DFT results

rock-salt CaO (Fm-3m), -2% biaxial strain in the (110) plane
functional: BLYP+D3
remark: without LO-TO splitting
highest-frequency Γ mode without LO–TO splitting: 337 1/cm
measured: unstrained CaO (Fm-3m): highest zone-centre phonon = 311 cm⁻¹

SnGeO₄ (No. 47)
functional: MACE-MPA-0+D3(BJ) (machine-learned potential)
remark: without LO-TO splitting
highest-frequency Γ mode without LO–TO splitting: 822 1/cm

Zr₄CN₃ (No. 164)
functional: DFT-PBEsol
remark: without LO-TO splitting
highest-frequency Γ mode without LO–TO splitting: 676 1/cm

TiCuZnGe (No. 47)
functional: DFT-HSE06
remark: without LO-TO splitting
highest-frequency Γ mode without LO–TO splitting: 304 1/cm

rocksalt InAs, uniaxial [110] strain of -4.5%
functional: DFT-HSE06
remark: without LO-TO splitting
highest-frequency Γ mode without LO–TO splitting: 130 1/cm
measured: unstrained InAs (F-43m): highest zone-centre phonon = 215 cm⁻¹ (polycrystal, far-infrared reflectivity)

SrCaS₂ (No. 166)
functional: DFT-PBEsol
remark: without LO-TO splitting
highest-frequency Γ mode without LO–TO splitting: 254 1/cm

ZrTiSnS₆ (No. 156), cell parameters taken from ZrTiSnSe₆
functional: r2SCAN+D3(BJ)
remark: without LO-TO splitting
highest-frequency Γ mode without LO–TO splitting: 345 1/cm

Co₂NiSi₃P₆ (No. 5), at 8 gigapascals
functional: MACE-MPA-0 (machine-learned potential)
remark: without LO-TO splitting
highest-frequency Γ mode without LO–TO splitting: 461 1/cm

CdPbBr₆ (No. 148)
functional: DFT-PBEsol
remark: without LO-TO splitting
highest-frequency Γ mode without LO–TO splitting: 160 1/cm

AlB2-type VB₂, uniaxial [0001] strain of +3%
functional: N12
remark: without LO-TO splitting
highest-frequency Γ mode without LO–TO splitting: 940 1/cm

Fe₂TaGe (No. 225)
functional: DFT-r2SCAN
remark: without LO-TO splitting
highest-frequency Γ mode without LO–TO splitting: 237 1/cm

MgHgSe₂ (No. 166)
functional: r2SCAN+D3(BJ)
remark: without LO-TO splitting
highest-frequency Γ mode without LO–TO splitting: 255 1/cm

YLaInSn (No. 216), cell parameters taken from CaLaInSn
functional: DFT-PBEsol
remark: without LO-TO splitting
highest-frequency Γ mode without LO–TO splitting: 115 1/cm

rutile SnO₂ (No. 136), +1.5% (100) biaxial strain, out-of-plane dimension fixed
functional: rigid-ion Morse (force field)
remark: without LO-TO splitting
highest-frequency Γ mode without LO–TO splitting: 821 1/cm
measured: unstrained SnO2 (rutile, P42/mnm): highest zone-centre phonon = 779.5 cm⁻¹ (powder, 80 K, Raman spectroscopy)

LaYRhCu (Amm2)
functional: DFT-PBEsol
remark: without LO-TO splitting
highest-frequency Γ mode without LO–TO splitting: 174 1/cm

MoSi2-type Ti₂Pd (No. 139)
functional: DFT-r2SCAN
remark: without LO-TO splitting
highest-frequency Γ mode without LO–TO splitting: 316 1/cm